First-principles data

| crystal | space group | system | functional | remark | result | experiment |
|---|---|---|---|---|---|---|
| monoclinic HfZrI<sub>4</sub>Cl<sub>4</sub> | P2 | - | SevenNet-l3i5+D3(BJ) (machine-learned potential) | - | E<sub>form</sub> -1.57 eV/atom | - |
| HfO2 | P42/nmc | - | PET-MAD-S 1.6+D3(BJ) (machine-learned potential) | - | polycrystalline shear modulus in the Voigt-Reuss-Hill approximation 70.09 GPa; E<sub>Hill</sub> 188.6 GPa; single-crystal elastic constant C11 405.0 GPa; single-crystal elastic constant C12 238.2 GPa; single-crystal elastic constant C13 66.79 GPa; single-crystal elastic constant C33 331.9 GPa | HfO2 (P21/c): shear modulus 109.2 GPa (powder, sonic resonance at room temperature), Young's modulus 283.6 GPa (powder, sonic resonance at room temperature) |
| ZrAlB4 | Pmmm | -1% biaxial strain in the (001) plane | DFT-LDA | - | volume per atom 8.9 Å^3/atom | - |
| orthorhombic Na<sub>2</sub>Mg<sub>2</sub>CTe | Pmm2 | - | DFT-LDA | doubtful: it includes the strain energy of another functional's geometry | E<sub>form</sub> 0.09 eV/atom | - |
| orthorhombic Co<sub>4</sub>NiSi<sub>10</sub> | Immm | (001) plane strained biaxially by -0.8% | r²SCAN | - | longest center-to-vertex distance in the Co coordination polyhedron 2.316 Å; strain perpendicular to the (001) plane 0.648 % | - |
| monoclinic Ir<sub>2</sub>GeSi | P2<sub>1</sub> | (001) plane strained biaxially by +0.75% | GGA-PBE | - | longest center-to-vertex distance in the Ge coordination polyhedron 3.056 Å; strain perpendicular to the (001) plane -0.856 % | - |
| monoclinic TaW<sub>6</sub>Mo | P2/m | (001) plane strained biaxially by +1% | GGA-PBE | - | volume per atom 16.4 Å^3/atom | - |
| orthorhombic TiTaNi<sub>2</sub>Al<sub>4</sub> | Pmm2 | - | GGA-PBE | - | electronic density of states at the Fermi level N(E<sub>F</sub>) 0.640 states/eV per atom | - |
| rhombohedral CdZn<sub>4</sub>S<sub>4</sub>Se | R3m | - | MACE-MPA-0 (machine-learned potential) | - | polycrystalline shear modulus in the Voigt-Reuss-Hill approximation 25.82 GPa; E<sub>Hill</sub> 67.87 GPa; single-crystal elastic constant C11 96.72 GPa; single-crystal elastic constant C12 46.40 GPa; single-crystal elastic constant C13 36.03 GPa; single-crystal elastic constant C33 119.4 GPa | - |
| orthorhombic WVO<sub>4</sub> | Cmmm | AFM, alternating (010) planes | GGA-PBE | - | ρ 7.669 g/cm^3; mean nearest-neighbour distance 1.965 Å | - |
| Zn2SeS | P-4m2 | -1% biaxial strain in the (001) plane | Stillinger-Weber (force field) | without LO-TO splitting | highest optical phonon frequency at Γ 445 1/cm | - |
| hexagonal MoNi<sub>2</sub>Cu | P-6m2 | - | PET-OMat-S (machine-learned potential) | - | polycrystalline shear modulus in the Voigt-Reuss-Hill approximation 46.25 GPa; E<sub>Hill</sub> 127.8 GPa; single-crystal elastic constant C11 228.7 GPa; single-crystal elastic constant C12 185.4 GPa; single-crystal elastic constant C13 122.9 GPa; single-crystal elastic constant C33 310.0 GPa | - |